DFT results

Task: estimate the v2-sregTM result for hcp silver (P6_3/mmc) (+1% (11-20) biaxial strain).
Answer: average DOS within approximately ±0.2 eV of the Fermi level 0.284 states/eV per atom and Fermi-surface average of vF 13.45 10⁵ m/s

Q: What does DFT-r2SCAN give for Cs2K2ZnBi2 (R-3m) (remark: without LO-TO splitting)?
A: The highest optical phonon frequency at Γ is 249 cm^-1.

Task: estimate the HSE06+D3(BJ) result for N2SeS2O2 (C2/c) (at p = 0.5 GPa).
Answer: V/N 17.2 Å^3/atom

Q: What does DFT-r2SCAN give for α-magnesium sulfate (remark: without LO-TO splitting)?
A: The highest optical phonon frequency at Γ is 1244 cm^-1.
Experiment gives MgSO4 (Pnma) a highest zone-centre phonon of 1256 cm⁻¹ (powder, Raman spectroscopy).

Task: estimate the DFT-HSE06 result for ZrCo2Sn (I4/mmm).
Answer: magnetic moment 0.57 μ_B/atom
When ZrCo2Sn (L2_1, Fm-3m) is measured, the saturation moment per atom is 0.378 μB.

Task: estimate the DFT-PBEsol result for sodium lanthanum titanate (R3).
Answer: C13 81.04 GPa, C33 238.3 GPa, C44 16.00 GPa, isotropic Poisson ratio (VRH) 0.389, polycrystalline longitudinal sound velocity 6.294 km s⁻¹ and shear sound speed (polycrystalline) 2.687 km s⁻¹

Q: What does DFT-HSE06 give for Mg3Cu2Ag3 (P-62m)?
A: The computed energy gap is 0.00 eV.

Task: estimate the mBEEF result for Sr2LaNbO6 (R-3).
Answer: V/N 15.3 Å^3/atom